We ran B3LYP on CuHgSe₂O₆ (P2₁/c, #14) (remark: it relaxed far from the starting structure; in its own antiferromagnetic order) and found that its net spin moment is 0.0 μ_B/atom.
When C (Fd3̄m, #227) is calculated with SCAN (remark: the same as without the splitting, since it has no polar mode), the frequency of the highest optical mode at Γ with LO–TO splitting is 1343 cm-1. Experimentally, C (Fd-3m) has a zone-centre LO phonon of 1330 cm⁻¹ (diamond, 300 K, degenerate TO/LO mode, Raman spectroscopy).
When cubic TiC is calculated with BEEF-vdW, the volume per atom is 10 Å³ per atom. Experimentally, it has a volume of 10.13 Å³/atom (diffraction).
We ran PBE0 on the Au-Hf-Al compound Au₂HfAl (Fm3̄m, #225) and found that its volume per atom is 18 Å³ per atom.
When L12 Pt₃Cr is calculated with LAK, the volume per atom is 15 Å³ per atom. As measured, Pt3Cr (Pm-3m) has a volume of 14.52 Å³/atom (diffraction).
We ran DD-RSH-CAM with spin-orbit coupling on marcasite FeTe₂ (on the r2SCAN structure) and found that its theoretical minimum direct energy gap is 1.38 eV.
When α-Li₃N is calculated with MS2, the volume per atom is 11 Å³ per atom. When it is measured, the volume is 11.36 Å³/atom (diffraction).
We ran AM05 on paratellurite (TeO₂) and found that its volume per atom is 15 Å³ per atom. When it is measured, the volume is 14.70 Å³/atom (diffraction).